First-principles data

Experimentally, Cu2CoSnSe4 (I-42m) has a longitudinal speed of sound of 3.754 km/s (stannite, ceramic, 97% dense, 300 K, ultrasonic), a transverse speed of sound of 1.991 km/s (stannite, ceramic, 97% dense, 300 K, ultrasonic), a mean speed of sound of 2.226 km/s (polycrystal, 97% dense, ultrasonic) and a Debye temperature of 236 K (stannite, ceramic, 97% dense, 300 K, from elastic constants, ultrasonic). When Cu2CoSnSe4 (I-42m) is calculated with DFT (r2SCAN), the Pugh ratio (K/G) is 2.42, the longitudinal wave velocity is 4.21 km s⁻¹, the transverse acoustic velocity is 2.17 km s⁻¹, the mean acoustic wave velocity is 2.43 km s⁻¹, the Debye temperature is 256 K and the theoretical minimum κL is 0.59 W/(m K). When monoclinic Ag3 Cl7 Mn1 (Cm, No. 8) is calculated with r2SCAN+U+rVV10, the m(Mn) is 3.85 μB. We ran DFT (r2SCAN) on trigonal S8 V7 (P3121, No. 152) and found that its TCW is -609 K. We ran r2SCAN+rVV10 on monoclinic Au1 Bi1 La1 (C2/m, No. 12) and found that its n(La 5d) per atom summed over filled states is 2.1, its EF-referenced center of mass of the occupied La 5d partial DOS is -2.71 eV, its n(La 4f) per atom summed over filled states is 0.2, its EF-referenced center of mass of the occupied La 4f partial DOS is -2.01 eV, its n(Au 5d) per atom summed over filled states is 9.6 and its EF-referenced center of mass of the occupied Au 5d partial DOS is -4.96 eV. We ran DFT (r2SCAN) on orthorhombic Au2 Pd3 Zn1 (Cmmm, No. 65) and found that its ε2 at 0.5 eV excluding the intraband (Drude) term is 19, its ε2 at 0.75 eV excluding the intraband (Drude) term is 25, its ε2 at 1 eV excluding the intraband (Drude) term is 33, its ε2 at 1.25 eV excluding the intraband (Drude) term is 36, its ε2 at 1.5 eV excluding the intraband (Drude) term is 29 and its ε2 at 2 eV excluding the intraband (Drude) term is 17. We ran DFT (r2SCAN) on tetragonal N1 Ni2 Rh1 Zn1 (P4/mmm, No. 123) and found that its mean net atomic charge of Ni from Bader analysis is 0.39 e, its mean net atomic charge of Rh from Bader analysis is 0.00 e, its mean net atomic charge of Zn from Bader analysis is 0.39 e and its mean net atomic charge of N from Bader analysis is -1.17 e. We ran DFT (r2SCAN) on rhombohedral Li4 Np1 S8 U3 (R-3m, No. 166) and found that its size of the spin moment per uranium atom with spin-orbit interaction included is 2.32 μB, its size of the spin moment per neptunium atom with spin-orbit interaction included is 3.50 μB and its total spin moment (SOC included) is 12.54 μB per formula unit. We ran hybrid DFT (HSE06) on tetragonal Br2 F4 Ti1 Tl2 (I4/mmm, No. 139) and found that its calculated minimum direct band gap is 3.35 eV, its calculated energy gap including spin-orbit interaction is 3.25 eV and its calculated min. direct gap (incl. SOC) is 3.33 eV. We ran r2SCAN+U on monoclinic Ca1 O3 V1 (C2/c, No. 15) and found that its magnetic moment per atom is 0.00 Bohr magnetons per atom. We ran r2SCAN+rVV10 on orthorhombic Hf1 Te3 (Cmcm, No. 63) and found that its ⟨ε2^inter⟩ (800–2500 nm) is 13. We ran r2SCAN+U on A-site-ordered perovskite HoCu3Mn4O12 and found that its n(Ho 5d) per atom summed over filled states is 1.1, its EF-referenced center of mass of the occupied Ho 5d partial DOS is -4.42 eV, its n(Cu 3d) per atom summed over filled states is 9.2, its EF-referenced center of mass of the occupied Cu 3d partial DOS is -4.31 eV, its n(Mn 3d) per atom summed over filled states is 4.8 and its EF-referenced center of mass of the occupied Mn 3d partial DOS is -5.05 eV. We ran DFT (r2SCAN) on tetragonal Au1 C1 Ti1 Zr2 (P4/mmm, No. 123) and found that its ⟨ε2^inter⟩ (800–2500 nm) is 19.